TaCo<sub>5</sub> in #59 was studied in r2SCAN, where its G equals 87 GPa and its modulus of elasticity equals 229 GPa.
Sr<sub>4</sub>Sb<sub>6</sub>O<sub>19</sub> in #197 was studied in r2SCAN+rVV10, where its G equals 52 GPa and its modulus of elasticity equals 132 GPa.
Y5Co4Ga3 in Pm was studied in r2SCAN, where its G equals 32 GPa and its modulus of elasticity equals 83 GPa.
Within r2SCAN, PbGaSbO<sub>4</sub> in #84 is found to have a G of 22 GPa and a modulus of elasticity of 61 GPa.
Ca6PtGa2 in P-62m was studied in r2SCAN, where its G equals 13 GPa and its modulus of elasticity equals 34 GPa.
Ca<sub>11</sub>ZrC<sub>24</sub> in #2 was studied in r2SCAN, where its G equals 24 GPa and its modulus of elasticity equals 65 GPa.
Within r2SCAN, Zr8O3N6 in R-3m is found to have a G of 97 GPa and a modulus of elasticity of 235 GPa.
Within r2SCAN+rVV10, Cs<sub>2</sub>SnSe<sub>2</sub>S in #12 is found to have a G of 6 GPa and a modulus of elasticity of 17 GPa.
Within r2SCAN+rVV10, Bi<sub>2</sub>Se<sub>2</sub>S in #62 is found to have a G of 15 GPa and a modulus of elasticity of 41 GPa.
Ni4Sn3Sb9 in Cm was studied in r2SCAN, where its G equals 43 GPa and its modulus of elasticity equals 109 GPa.
NaOsO<sub>3</sub> in #11 was studied in r2SCAN, where its G equals 71 GPa and its modulus of elasticity equals 178 GPa.
Within r2SCAN, Ca<sub>3</sub>Ag<sub>3</sub>Zn<sub>8</sub> in #71 is found to have a G of 28 GPa and a modulus of elasticity of 73 GPa.
Within r2SCAN, Ni<sub>5</sub>N in #65 is found to have a G of 74 GPa and a modulus of elasticity of 199 GPa.
Within r2SCAN, CaSnO<sub>3</sub> in #148 is found to have a G of 61 GPa and a modulus of elasticity of 160 GPa. In the lab, CaSnO3 (Pnma) shows a shear modulus of 88 GPa (powder, ultrasonic interferometry).
Within r2SCAN, BaLaPd2 in P21/m is found to have a G of 15 GPa and a modulus of elasticity of 42 GPa.
TiAs2O7 in C2/c was studied in r2SCAN, where its G equals 56 GPa and its modulus of elasticity equals 139 GPa.
Within r2SCAN+rVV10, In3TiSe3S2 in Pm is found to have a G of 17 GPa and a modulus of elasticity of 44 GPa.
Within r2SCAN, Sr<sub>3</sub>Si<sub>2</sub>C<sub>12</sub> in #187 is found to have a G of 78 GPa and a modulus of elasticity of 193 GPa.
Within r2SCAN, CaBi<sub>2</sub>MgCdI<sub>2</sub>Br<sub>10</sub> in #5 is found to have a G of 5 GPa and a modulus of elasticity of 13 GPa.
Within r2SCAN, GaV3O9 in C2/c is found to have a G of 30 GPa and a modulus of elasticity of 74 GPa.
Ba<sub>3</sub>NiP<sub>2</sub> in #62 was studied in r2SCAN+rVV10, where its G equals 19 GPa and its modulus of elasticity equals 50 GPa.
Within r2SCAN, Sr5O4Te in Cmcm is found to have a G of 31 GPa and a modulus of elasticity of 79 GPa.
Within r2SCAN, K<sub>7</sub>La<sub>5</sub>H<sub>2</sub>O<sub>10</sub> in #12 is found to have a G of 33 GPa and a modulus of elasticity of 82 GPa.
Sc<sub>3</sub>C<sub>2</sub> in #12 was studied in r2SCAN, where its G equals 69 GPa and its modulus of elasticity equals 169 GPa.
Mg<sub>4</sub>Sc<sub>3</sub>Sb<sub>2</sub>N<sub>9</sub> in #12 was studied in r2SCAN+rVV10, where its G equals 149 GPa and its modulus of elasticity equals 352 GPa.
Zn<sub>3</sub>N<sub>2</sub> in #186 was studied in r2SCAN, where its G equals 30 GPa and its modulus of elasticity equals 84 GPa.
Mo2Pd in C2/m was studied in r2SCAN, where its G equals 85 GPa and its modulus of elasticity equals 229 GPa.
Within r2SCAN, CaAl<sub>2</sub>ThO<sub>6</sub> in #26 is found to have a G of 119 GPa and a modulus of elasticity of 296 GPa.
TaS in #187 was studied in PBEsol, where its G equals 104 GPa and its modulus of elasticity equals 268 GPa.
Within r2SCAN+rVV10, BaRuGeO in #129 is found to have a G of 42 GPa and a modulus of elasticity of 112 GPa.
Hf18Si19 in P-4m2 was studied in r2SCAN, where its G equals 97 GPa and its modulus of elasticity equals 241 GPa.
Within r2SCAN, LiAg<sub>3</sub>PbTiO<sub>6</sub> in #5 is found to have a G of 28 GPa and a modulus of elasticity of 76 GPa.